Computed values

HSE06 run on wurtzite beryllium monoxide (space group P63mc), biaxially strained by +2% in the (10-10) plane finished: calculated Eg = 9.16 eV; vs expt.: unstrained BeO (wurtzite, P63mc): band gap 10.6 eV
PBEsol run on CsCuS (space group Cmcm) (remark: without LO-TO splitting) finished: highest optical phonon frequency at Γ = 423 cm^-1